pyrite-type SnO2, +1.5% [110]/[001] shear strain | r2SCAN | softest optical mode frequency at q = 0 (negative if unstable): 105.8 cm^-1
Ba1 F6 Pb1 (R-3) | r2SCAN | lattice parameter a: 7.448 angstrom | unit-cell edge length c: 7.518 angstrom | mass per unit volume: 6.324 g/cm^3 | mean NN distance: 2.169 angstrom
Ag5 Mg1 Sr1 (I-4m2) | PET-MAD-S 1.6 (machine-learned potential) | bulk modulus K: 60 GPa
Co1 Ni1 P1 (P4/nmm) | HSE03 | calculated E_gap: 0.00 eV
Pt4SSe7 (P3m1) | r2SCAN+D3(BJ) | mean atomic volume: 20.7 Å³ per atom
K2 Ni1 O2 S2 Sr2 (I4/mmm) | MACE-MPA-0 (machine-learned potential) | C44: 4.02 GPa | ν_VRH: 0.317 | longitudinal acoustic velocity (polycrystalline average): 3.643 km s⁻¹ | isotropic aggregate VS: 1.884 km s⁻¹ | Debye temperature from elastic constants: 227.1 K
Hg1 Mg2 S1 Se2 (P3m1) | HSE06 | calculated E_gap: 1.57 eV
Ni4 Sc1 Ti1 (F-43m) | optB88-vdW | mean atomic volume: 13.0 Å³ per atom
Ag2 B1 Ga1 Te4 (I-4) | PET-OMAD-S+D3(BJ) (machine-learned potential) | mean atomic volume: 25.8 Å³ per atom
Cd1 Pb2 Se4 Sn1 (R-3m) | LDA (remark: doubtful: it includes the strain energy of another functional's geometry) | enthalpy of formation: -0.46 eV atom⁻¹
AlBNSb (Pmm2) | r2SCAN | enthalpy of formation: -0.01 eV atom⁻¹
Sc2GaAl3 (Pmm2) | r2SCAN+SOC (remark: doubtful: it includes the strain energy of another functional's geometry) | enthalpy of formation: -0.55 eV atom⁻¹
Zr3SiSe (Cmcm), +2.4% biaxial strain in the (001) plane, other dimensions held | PBEsol | softest optical mode frequency at q = 0 (negative if unstable): 73.92 cm^-1
Mg4TeSe3 (P63mc) | PBE0 (remark: doubtful: it includes the strain energy of another functional's geometry) | E_mix (ref. MgTe and MgSe, both P63mc): 10.65 meV/atom
2H-ZnS, +2.25% [0001]/[1-100] shear strain | r2SCAN | softest optical mode frequency at q = 0 (negative if unstable): 71.90 cm^-1 | ⟨ε∞⟩: 5.383 | n_avg (long-wavelength limit, mean over directions): 2.320 [expt.: unstrained ZnS (phase not stated): electronic permittivity = 5.14 (298 K), refractive index = 2.35 (at 589 nm, 293 K)]
FrScO2 (P63/mmc) | r2SCAN | mean atomic volume: 17.0 Å³ per atom
C3 Si2 Zr1 (Imm2) | PET-OMAD-S (machine-learned potential) | bulk modulus K: 182 GPa
Cr1 Ir2 (C2/m) | PBEsol+DMFT | long-time d-shell moment in the paramagnet (maximum over sites): 0.548 Bohr magnetons | maximum short-time (τ = 0) d-shell moment: 2.114 Bohr magnetons | quasiparticle mass enhancement 1/Z: 1.311
Hf1 Mn2 Nb1 (P4/mmm) | r2SCAN | total magnetic moment per atom: 0.14 Bohr magnetons per atom
Au1 In1 Te4 (C2/m), (001)-plane biaxial strain: +3%, cell clamped out of plane | HSE06 | softest optical mode frequency at q = 0 (negative if unstable): 24.06 cm^-1
Mg1 Pd2 Pt1 (P4/mmm) | PBEsol | electrical resistivity at 300 K: 11.8 micro-ohm cm
ReO3-type WO3 | LDA | mean atomic volume: 13.6 Å³ per atom [expt.: WO3 (P21/c): volume = 13.24 Å³/atom (diffraction)]
B1 Nb1 O4 (I-4) | AM05 (remark: doubtful) | hole conductivity effective mass (directional harmonic mean): 2.065 mₑ
Al3 As1 In1 P3 (P3m1) | LDA | enthalpy of formation: -0.47 eV atom⁻¹
Cl1 O3 Sc1 Se1 (P2_1/m) | r2SCAN (remark: doubtful) | hole conductivity effective mass (directional harmonic mean): 2.040 mₑ
C1 N1 Nb2 Zr2 (P3m1) | BEEF-vdW | mean atomic volume: 15.3 Å³ per atom
Ga2 In3 N8 Sc3 (P2/m), ε_biax = +1.2% in the (010) plane | r2SCAN | longest Sc bond length in the first coordination shell: 2.312 angstrom | relative change in the (010) interplanar spacing: -0.673 %
C4 Ca1 Y1 (Cmmm), uniaxially strained by +2% along [001] | PBEsol (remark: without LO-TO splitting) | highest phonon wavenumber at q = 0 (without LO–TO splitting): 1775 cm^-1
Ni3 Pt1 (R-3m), +1.5% [1-100]/[0001] shear strain | r2SCAN | total magnetic moment per atom: 0.65 Bohr magnetons per atom [expt.: unstrained Ni0.75Pt0.25 (alloy): saturation moment per atom = 0.44 μB]
Bi2 Mg1 Te4 (R-3m) | TASK | hole conductivity effective mass (directional harmonic mean): 0.351 mₑ
I3 Mg3 P1 (Pm) | PBEsol | calculated E_gap: 2.31 eV
Be3 Hg1 S3 Se1 (P3m1) | HSE06 (remark: without LO-TO splitting) | highest phonon wavenumber at q = 0 (without LO–TO splitting): 645 cm^-1